## Sc2(CN2)3 in R-3c, temperature: 300, grain: 20, mass of: Sc, mass: 114.8
Boltzmann equation in the hybrid HSE06, with Sc's mass set to 114.8 results
proportion of lattice thermal conductivity due to interband phonon tunnelling at 300 K (Boltzmann transport, HSE06, modified mass for one element): 7.77 %
Γ$_{4ph}$/Γ$_{total}$ of heat-carrying modes (300 K, BTE, HSE06, modified mass for one element): 34.3 %
phonon mean free path at 50% cumulative lattice thermal conductivity at 300 K (BTE, HSE06, one element's mass changed): 23.9 nm
a-axis lattice thermal conductivity at 300 K (BTE, HSE06, atomic mass of one element modified): 4.13 W/m·K
HSE06 phonon thermal conductivity in the b direction at 300 K from Boltzmann transport theory with one element's mass artificially altered: 4.13 W/m·K
c-axis lattice thermal conductivity κ$_l$ at T = 300 K from Boltzmann transport with the HSE06 hybrid functional and a modified mass for one element: 6.63 W/m·K

## trigonal BiTiRuO$_6$ in #149, temperature: 300
Boltzmann equation in PBEsol results
remark: without scattering by spins
average lattice thermal conductivity at 300 K from the Boltzmann transport equation (PBEsol): 3.26 W/m·K
smallest principal value of the PBEsol BTE lattice thermal conductivity tensor at 300 K: 2.73 W/m·K
ratio of κ$_{ph}$ in the most conductive direction to that in the least conductive (300 K, Boltzmann equation, PBEsol): 1.29

## PaZnGa in P63/mmc, (10-11) surface
r²SCAN results
surface formation energy: 1.53 J m-2

## tetragonal ordered ZnTe$_{0.2}$Se$_{0.8}$ in #82
r²SCANh results
remark: without LO-TO splitting
ω$_{max}$(Γ): 220 cm^-1

## orthorhombic NdRhCu in #74
isotropic Eliashberg theory in r²SCAN results
superconducting T$_c$ within the isotropic approximation to Eliashberg theory: 0.0 K

## rhombohedral Sr$_6$YRh(BO$_3$)$_6$ in #148
HSE results
calculated lowest direct bandgap: 4.51 eV
density ρ: 4.50 g/cm3
formation energy with respect to competing phases: -10 meV/atom

## (210)-oriented orthorhombic NbIrGe surface in #62
r²SCAN results
surface formation energy: 1.94 J m-2

## trigonal Pb$_2$Pr$_4$Cl$_3$ in #164
rev-vdW-DF2 results
formation enthalpy: -1.36 eV/atom

## Y2Ge5 in Pmmn, (113) surface
r²SCAN results
workfunction: 3.97 eV

## chalcopyrite ZnSiAs2 in I-42d
r²SCAN, of the electrons alone, at long wavelengths results
optical birefringence: 0.029
index of refraction: 3.313
experiment: refractive index = 3.1 (experimental value quoted from a compilation)

## orthorhombic Pr$_3$Pt$_8$Ga$_3$ in #71
r²SCAN results
modulus of rigidity: 31 GPa
Young's modulus (Y): 86 GPa

## tetragonal MgCdZn$_2$Te$_4$ in #82, temperature: 300
r²SCAN+rVV10 results
c-axis κ$_{lat}$ at 300 K from first-principles Boltzmann transport (r²SCAN): 6.56 W/m·K

## TaAl2 in Pnma, (012) surface
r²SCAN results
surface formation energy: 1.90 J m-2

## cupromolybdite (Cu$_3$Mo$_2$O$_9$)
r²SCAN+U results
B$_0$: 52 GPa

## Na2MgSn in P63/mmc
r²SCAN results
remark: without spin-orbit coupling
calculated energy band gap: 0.16 eV

## CdGeP$_2$ chalcopyrite, temperature: 600, bands: hse06, carriers: electrons, doping: 19
strained cells' stresses (r²SCAN) results
longitudinal modulus M passed to AMSET: 126 GPa

## orthorhombic La$_4$Ga$_6$O$_{15}$ in #46
r²SCANh results
calculated lowest direct bandgap: 4.59 eV
calculated fundamental gap including spin–orbit effects: 4.58 eV
density ρ: 5.98 g/cm3
formation energy with respect to competing phases: 13 meV/atom

## low-temperature Mn$_4$Al$_{11}$
r²SCAN results
second-largest principal plasma energy ħω_p as a fraction of the largest: 0.85
total solar absorptance of a smooth, flat surface: 47 %
T$_{vis}$ (daylight, 200 nm thick film): 0.00 %
plasmonic quality factor −ε$_1$/ε$_2$ at 555 nm: 0.00
555 nm reflectivity: 51 %
polarization-dependent reflectance difference (555 nm): 5 points

## ZnAl$_2$O$_4$ spinel
HSE results
total magnetic moment per atom: 0.00 μB/atom

## ziesite (Cu$_2$V$_2$O$_7$), temperature: 300
HSE results
four-phonon scattering rate normalized to the total rate for heat-carrying phonons at 300 K (BTE at the HSE06 level): 32.8 %
HSE06 BTE mean free path Λ$_{50}$ at 50% thermal conductivity accumulation at 300 K: 3.2 nm

## LiTa3O8 in P21/c, (001) surface
r²SCAN results
surface formation energy: 0.95 J m-2

## gamma-CoV2O6 in P-1
r²SCAN+U results
calculated energy band gap: 1.90 eV

## hexagonal La$_2$Mg$_6$Sn$_3$ in #189
HSE06 with spin-orbit coupling results
HSE06+SOC band gap: 0.00 eV
E$_{inv}$ (HSE06, negative for inverted bands): -1.24 eV

## Si2BP in R3m
HSE06 with spin-orbit coupling where it matters, over all directions results
CBM effective mass: 0.29 m0

## Mn12Os17 in I-43m
r²SCAN+DMFT at 600 K with a fixed double counting, paramagnetic, with an assumed rate for phonons results
electrical resistivity at 600 K from dynamical mean-field theory: 60 micro-ohm cm
DMFT Seebeck coefficient at 600 K: -8.1 μV/K

## orthorhombic Mg$_2$ZnSe$_2$S in #36
r²SCAN, static, by perturbation theory results
maximum static SHG coefficient for parallel polarizations: 4.27 pm/V
static powder d$_{eff}$: 2.36 pm/V

## tetragonal Hf$_2$ZrGeO$_8$ in #121
PBE0 results
average volume per atom: 10.8 Å3/atom

## tetragonal V$_5$Si$_3$ in #140
r²SCAN results
density ρ: 5.48 g/cm3
formation energy with respect to competing phases: -74 meV/atom
cohesion energy: 5.28 eV/atom
density of states at the Fermi level: 0.58 per eV per atom
experiment: density = 5.32 g/cm³

## (130)-oriented orthorhombic MgHg$_2$Se$_3$ surface in #44
r²SCAN results
surface formation energy: 0.29 J m-2

## tetragonal ReAlSi in #129
r²SCAN results
total magnetic moment per atom: 0.00 μB/atom

## cinnabar-type HgSe in P3221, temperature: 600, carriers: electrons, doping: 19
r²SCAN's bands with HSE06+D3's correction to the gap (with spin-orbit coupling) results
calculated fundamental gap including spin–orbit effects: 1.24 eV
experiment: HgSe (F-43m): band gap = 0.0 eV (zero-gap material)

## triclinic Cu$_3$MgV$_4$O$_{14}$ in #1
r²SCAN+U+rVV10 results
average volume per atom: 13.1 Å3/atom